optB88-vdW run on TaVC₂ [P6₃mc], P = 5 GPa finished: calculated E_gap = 0.00 eV
LDA run on AlP3N4 [Pmm2] finished: calculated E_gap = 0.00 eV
HSE06@PBE run on ordered ZnIn₀.₅Al₁.₅O₄ [Cm], uniaxially strained by -1% along [100] finished: calculated E_gap = 3.98 eV
LDA run on RbFeCl₃ [P6₃/mmc], +2% (0001) biaxial strain finished: calculated E_gap = 0.00 eV
GW (G₀W₀@PBE) run on ordered Sn₀.₅Si₀.₅O₂ [Cmmm], P = 2 GPa finished: calculated E_gap = 3.87 eV
revPBE run on CsCd₄As₃ [P4/mmm] finished: calculated E_gap = 0.31 eV
HSEsol run on ordered Sc₀.₅Al₀.₅N [Pna2₁] finished: calculated E_gap = 4.35 eV
GFN1-xTB (tight binding) run on 2H graphite (C) finished: calculated E_gap = 0.00 eV; vs experiment: band gap = 0.0 eV (graphite, 0 K)
GW (G₀W₀@PBEsol) run on ordered Mg₀.₅Zn₀.₅Se₀.₅Te₀.₅ [Pmm2] finished: calculated E_gap = 2.25 eV
AM05 run on ordered Sn₀.₅Ge₀.₂₅Si₀.₂₅O₂ [Cmm2], -1% (001) biaxial strain finished: calculated E_gap = 0.97 eV
GLLB-SC run on Zn8S7Se [Pm], -1.5% uniaxial strain along [010] finished: calculated E_gap = 3.01 eV
PBE run on MgSnTa2O8 [Amm2] finished: calculated E_gap = 2.24 eV
PBE0@PBE run on Na4SnO4 [P-1], -1% uniaxial strain along [001] finished: calculated E_gap = 4.40 eV
PBE0@PBE run on InGa₃Al₂N₆ [P3m1], +0.75% (0001) biaxial strain finished: calculated E_gap = 2.86 eV
r2SCAN+rVV10+SOC run on NbMoTe4 [Cm] finished: calculated E_gap = 0.00 eV
optB88-vdW run on ordered In₀.₅Al₀.₅N [R3̄m], +0.5% (0001) biaxial strain finished: calculated E_gap = 1.46 eV; vs experiment: In0.5Al0.5N (alloy, wurtzite, P63mc): optical gap = 2.56 eV (film, sputtered on sapphire, degenerate n-type 10^20-10^21 cm-3, Burstein-Moss shifted)
PBEsol run on AuAg4 [R-3m] finished: calculated E_gap = 0.00 eV
HSE06 run on CuCsClI [P4/mmm] finished: calculated E_gap = 1.83 eV
SCAN run on ordered ZnS₀.₂Se₀.₄Te₀.₄ [Imm2], under uniaxial strain of -2.4% in the [100] direction, other dimensions fixed finished: calculated E_gap = 1.36 eV
LDA run on MgGeSi₂O₇ [C2], at the lattice parameters of MgSnSi₂O₇ finished: calculated E_gap = 2.50 eV
PBE run on InAgSn₂O₆ [I4̄2m] finished: calculated E_gap = 0.00 eV
PBEsol run on W2Mo3N5 [P-6m2], +1.6% biaxial strain in the (0001) plane finished: calculated E_gap = 0.00 eV
HSE06 run on GaAl₂PAs₂ [Cm], -2.25% (001) biaxial strain finished: calculated E_gap = 1.86 eV
r²SCAN run on B2 RbBr finished: calculated E_gap = 4.83 eV; vs experiment: RbBr (Fm-3m): band gap = 7.2 eV
PBE run on ordered WSe₀.₅Te₁.₅ [P3m1], P = 3 GPa finished: calculated E_gap = 0.46 eV
PBE+rVV10L run on ordered In₀.₅Al₀.₂₅Ga₀.₂₅As [Pm], (010) in-plane biaxial strain of +2.25%, no out-of-plane cell relaxation finished: calculated E_gap = 0.00 eV
r²SCAN run on LiNiOS [R3m], at 8 GPa finished: calculated E_gap = 0.00 eV
HSE06 run on Cu2GaAlO4 [P-3m1] finished: calculated E_gap = 2.91 eV; vs experiment: CuAl0.5Ga0.5O2 (alloy, R-3m): band gap = 2.84 eV (optical absorption)
LDA run on Pt₃TeSSe₄ [Cm], P = 1 GPa finished: calculated E_gap = 0.00 eV
GLLB-SC run on O3-NaScO₂ [R3̄m], -1.5% (0001) biaxial strain finished: calculated E_gap = 7.22 eV
r²SCAN run on NaCuBr2 [P4/mmm] finished: calculated E_gap = 0.73 eV
LDA+U run on ordered Ti₀.₅Zr₀.₅O₂ [R3̄m] finished: calculated E_gap = 1.96 eV; vs experiment: Ti0.5Zr0.5O2 (alloy, Pbcn): band gap = 3.65 eV (diffuse reflectance at room temperature)